orthorhombic SnTi$_{2}$Ba$_{3}$O$_{9}$ (Cmmm, orthorhombic)
functional: rigid-ion Morse (force field)
remark: without LO-TO splitting
highest zone-center phonon frequency: 696 cm-1

rhombohedral KO$_{3}$Br (R3m, rhombohedral), [0001], [11$\bar{2}$0] shear strain component = +4.5%
functional: PBEsol
remark: without LO-TO splitting
highest zone-center phonon frequency: 770 cm-1

RbMg2AsSe (I-4m2)
functional: PET-OMAD-S+D3(BJ) (machine-learned potential)
remark: without LO-TO splitting
highest zone-center phonon frequency: 328 cm-1

tetragonal PbInO$_{2}$ (P4/mmm, tetragonal)
functional: MACE-MPA-0 (machine-learned potential)
remark: without LO-TO splitting
highest zone-center phonon frequency: 111 cm-1

In4PN3 (P-43m)
functional: r²SCAN
remark: without LO-TO splitting
highest zone-center phonon frequency: 498 cm-1

tetragonal MoTiNa$_{2}$O$_{6}$ (P4/mmm, tetragonal)
functional: PBE
remark: without LO-TO splitting
highest zone-center phonon frequency: 770 cm-1

zinc-blende SnC (F-43m)
functional: r²SCAN
remark: without LO-TO splitting
highest zone-center phonon frequency: 560 cm-1

tetragonal Co$_{3}$CdO$_{4}$ (P$\bar{4}$m2, tetragonal)
functional: PET-OMat-S (machine-learned potential)
remark: not the ground state; without LO-TO splitting
highest zone-center phonon frequency: 496 cm-1

rhombohedral Al4C3 (R-3m)
functional: PBEsol
remark: without LO-TO splitting
highest zone-center phonon frequency: 860 cm-1
experiment: highest zone-centre phonon = 864.4 cm⁻¹ (powder, Raman)

Ca5OS4 (I4/mmm)
functional: MACE-MPA-0 (machine-learned potential)
remark: without LO-TO splitting
highest zone-center phonon frequency: 407 cm-1

B2 LaMg (Pm$\bar{3}$m, cubic), -3% isotropic strain within the (001) plane
functional: PET-OMAD-S (machine-learned potential)
remark: without LO-TO splitting
highest zone-center phonon frequency: 196 cm-1

InGa4ScN6 (Cm)
functional: PET-OMAD-S (machine-learned potential)
remark: without LO-TO splitting
highest zone-center phonon frequency: 675 cm-1

hexagonal HfSiC$_{2}$ (P6$_{3}$mc, hexagonal)
functional: PBEsol
remark: without LO-TO splitting
highest zone-center phonon frequency: 838 cm-1

trigonal Al$_{3}$P$_{2}$As (P3m1, trigonal)
functional: GFN1-xTB (tight binding)
remark: without LO-TO splitting
highest zone-center phonon frequency: 414 cm-1

RhNiAl2 (P4/mmm)
functional: PET-OMat-S (machine-learned potential)
remark: without LO-TO splitting
highest zone-center phonon frequency: 387 cm-1

rhombohedral MoZrCN (R3m, rhombohedral)
functional: PET-MAD-S 1.6 (machine-learned potential)
remark: without LO-TO splitting
highest zone-center phonon frequency: 618 cm-1

tetragonal Pb$_{2}$SSe (P4/mmm, tetragonal)
functional: PBEsol
remark: without LO-TO splitting
highest zone-center phonon frequency: 105 cm-1

monoclinic HfAl$_{4}$GeSi$_{2}$O$_{14}$ (Cm, monoclinic)
functional: MACE-MPA-0 (machine-learned potential)
remark: without LO-TO splitting
highest zone-center phonon frequency: 1090 cm-1

rhombohedral Zn$_{6}$PAs$_{3}$ (R$\bar{3}$m, rhombohedral)
functional: SevenNet-0 (machine-learned potential)
remark: without LO-TO splitting
highest zone-center phonon frequency: 260 cm-1

TaTi3Si3Ge (Pmm2)
functional: PET-MAD-S 1.6 (machine-learned potential)
remark: without LO-TO splitting
highest zone-center phonon frequency: 399 cm-1

NiAg3In8 (C2)
functional: PET-OMat-S (machine-learned potential)
remark: without LO-TO splitting
highest zone-center phonon frequency: 159 cm-1

AlAs (F-43m), on the lattice of AlP
functional: PBE
remark: without LO-TO splitting
highest zone-center phonon frequency: 398 cm-1
experiment: unstrained AlAs (zinc blende, F-43m): highest zone-centre phonon = 363 cm⁻¹ (Raman)

perovskite barium tin oxide, under uniaxial strain of -0.5% in the [111] direction
functional: CHGNet 0.3.0 (machine-learned potential)
remark: without LO-TO splitting
highest zone-center phonon frequency: 523 cm-1
experiment: BaSnO3 (cubic perovskite, Pm-3m): highest zone-centre phonon = 723 cm⁻¹ (single crystal, LO3 mode, flux-grown, far-IR spectroscopy)

orthorhombic AlGaNAs (Pmc2$_{1}$, orthorhombic)
functional: MACE-MPA-0 (machine-learned potential)
remark: doubtful: it relaxed to a cell whose proportions differ from the given one's by over 8%; without LO-TO splitting
highest zone-center phonon frequency: 576 cm-1